First-principles data

Compound, Space group, System, Functional, Volume [Å³/atom], expt.
Ga8P7Sb, "I-42m, #121", -, PET-OMat-S (machine-learned potential), 21.9, -
VCrB2, P-1, -, DFT-r2SCAN, 8.6, -
AgNbO3, "R-3, #148", -, DFT-PBEsol, 13.2, "AgNbO3 (Pbcm): volume 12.15 Å³/atom (292 K, diffraction)"
Ta3W2Mo4, "P-3m1, #164", -, DFT-HSE06, 16.2, -
C40 TaSi2, P6422, -1% uniaxial strain along [11-20], DFT-r2SCAN, 14.3, unstrained TaSi2 (P6422): volume 14.47 Å³/atom (diffraction)
Zn5SeTe4, "Cm, #8", +2% uniaxial strain along [001], DFT-PBEsol, 27.1, -
MgNi2Te3, "P6322, #182", -1.6% biaxial strain in the (0001) plane, HISS, 20.2, -
wolframite-type InVO4, -, +2.4% biaxial strain in the (001) plane, DFT-PBEsol, 11.3, unstrained InVO4 (Cmcm): volume 13.53 Å³/atom (diffraction)